Computed values

1. cubic mercury telluride [F-43m, #216]: SCAN unit-cell parameter a 6.489 Å; vs observed: a = 6.48 Å (diffraction)
2. rock-salt strontium selenide [Fm-3m, #225]: vdW-DF3-opt2 volume 30.2 Å^3/atom; vs observed: volume 30.23 Å³/atom (diffraction)
3. tetragonal rubidium dihydrogen phosphate: B3LYP calculated energy gap 7.31 eV
4. magnesium tetraboride [Pnma, #62]: r2SCAN+rVV10 unit-cell parameter a 5.472 Å, unit-cell parameter b 4.378 Å, length of lattice vector c 7.396 Å; vs observed: a = 5.464, b = 4.428, c = 7.472 Å (diffraction, on the paper's own axes)